PBEsol run on rhombohedral GeLu4O14Si3 (R-3m) finished: cell volume per atom = 10 Å³ per atom
r²SCAN run on TiAl2 (Pmmn), -1.5% biaxial strain in the (001) plane finished: cell volume per atom = 16 Å³ per atom [lab value: unstrained TiAl2 (Cmmm): volume = 16.09 Å³/atom (diffraction)]
rev-vdW-DF2 run on TiMo2S8 (P-3m1) finished: cell volume per atom = 23 Å³ per atom
r²SCAN run on AgScSeS (R3m) finished: cell volume per atom = 21 Å³ per atom
r²SCAN run on tetragonal Ag3Au4Pd (I4/mmm) finished: cell volume per atom = 17 Å³ per atom
CHGNet 0.3.0 (machine-learned potential) run on tetragonal Br4Np (I4_1/amd), (100) biaxial strain, ε = +0.75% finished: cell volume per atom = 34 Å³ per atom
AM05 run on tetragonal As3Be4Na (P4/mmm) finished: cell volume per atom = 16 Å³ per atom
MACE-MPA-0 (machine-learned potential) run on PtPd2Al (Fmmm), -2% uniaxial strain along [100] finished: cell volume per atom = 15 Å³ per atom
r²SCAN run on tetragonal AuPdTi (I4mm), -3% axial strain in the [110] direction finished: cell volume per atom = 16 Å³ per atom
PBEsol run on rhombohedral AsGa3InP3 (R3m) finished: cell volume per atom = 22 Å³ per atom
r²SCAN run on trigonal Al5InN6 (P3m1) finished: cell volume per atom = 11 Å³ per atom
PBEsol run on hexagonal N8Pb3Si3 (P-6) finished: cell volume per atom = 14 Å³ per atom
r2SCAN+SOC run on A15 Cr3Rh, (001) biaxial strain, ε = +0.5% finished: cell volume per atom = 12 Å³ per atom
LDA run on orthorhombic C3H5N3O8 (Cmc2_1) finished: cell volume per atom = 9 Å³ per atom [lab value: volume = 10.48 Å³/atom (293 K, diffraction)]
r²SCAN run on rhombohedral Eu3HgSTe3 (R3m) finished: cell volume per atom = 31 Å³ per atom
HSE06 run on orthorhombic AgAu4Sn (Cmmm) finished: cell volume per atom = 18 Å³ per atom